At the MACE-MPA-0 (machine-learned potential) level, Al_Si in tetragonal Pt2Co2SiGe [P4mm, tetragonal] (1/4 substitution) shows a substitutional energy of 0.27 eV.
At the r²SCAN level, orthorhombic K2AuAgO4 [Amm2, orthorhombic] shows a calculated smallest direct gap of 1.484 eV.
At the HSE06 level, neutral Ga_Al in tetragonal ScTiCu4GaAl [P4/mmm, tetragonal] (32-site supercell, all Δμ = 0 relative to the elemental phases) (remark: doubtful: it includes the strain energy of another functional's geometry) shows an E_f of 0.12 eV.
As measured, undoped SiO2 (phase not stated) has a band gap of 9.0 eV (indirect). According to PBEsol, Au_Si (site 2 of 4) in triclinic SiO2 [P1, triclinic] (1/8 substitution) has a calculated width of the largest electronic gap close to E_F of 2.674 eV and a calculated highest occupied to lowest unoccupied eigenvalue gap of 0.580 eV.
According to optB88-vdW, orthorhombic YIrGe(110) [Pnma, orthorhombic] (thickness t = 7.2 Å) (remark: doubtful: it includes the strain energy of another functional's geometry) has an E_surf of 1.94 J/m².
At the r²SCAN level, tetragonal Au8Sn(001) [I4/mmm, tetragonal] (thickness t = 8.2 Å) (remark: doubtful) shows a DOS near E_F (about ±0.2 eV) of 0.245 states/eV per atom.
According to PBEsol, SrFe2ZrO6 [Pmn21] (remark: not the ground state) has an atomic volume of 10.7 Å³ per atom.
According to PBEsol, rhombohedral Eu2PI(11-20) [R-3m, rhombohedral] (thickness t = 8.5 Å) has a net magnetic moment μ of 3.50 μB per atom.
At the LDA level, tetragonal Ta4WMo(110) [P4/mmm, tetragonal] (thickness t = 4.5 Å) (remark: doubtful) shows a DOS near E_F (about ±0.2 eV) of 1.308 states/eV per atom.
According to MACE-MPA-0 (machine-learned potential), rhombohedral CdHg3Se2Te2 [R3m, rhombohedral] has an elastic stiffness c44 of 11.91 GPa, a VRH Poisson's ratio of 0.336, an isotropic aggregate V_P of 2.846 km s⁻¹, a polycrystalline shear wave velocity of 1.416 km s⁻¹ and an elastic Debye temperature θ_D of 146.2 K.
According to r²SCAN+rVV10, Ag substituting for Zn in wurtzite ZnS [P63mc] (1 in 18) (remark: doubtful) has a total magnetic moment per cell of 0.456 μB and a maximum local spin moment of 0.081 μB.
Measurements on SnS2 (2H polytype, hexagonal layered, P-3m1) find a band gap of 2.25 eV (single crystal, 300 K, FTIR optical absorption). At the HSE06 level, SnS2 [I41/amd] shows a calculated width of the largest electronic gap close to E_F of 2.150 eV and a calculated highest occupied to lowest unoccupied eigenvalue gap of 2.150 eV.